Calculated properties

* MnS<sub>2</sub> in Fd-3m, (001) facet, 4.7 Å thin film: PBEsol density of electronic states g(E) within roughly 0.2 eV on either side of the Fermi level 0.527 states/eV per atom, spin polarization P close to the Fermi level -5.54 %, largest atomic spin magnetic moment 1.464 Bohr magnetons
* KO3Br in R3m: r2SCAN atomic volume 17 Å³/atom [experiment: volume 16.95 Å³/atom (diffraction)]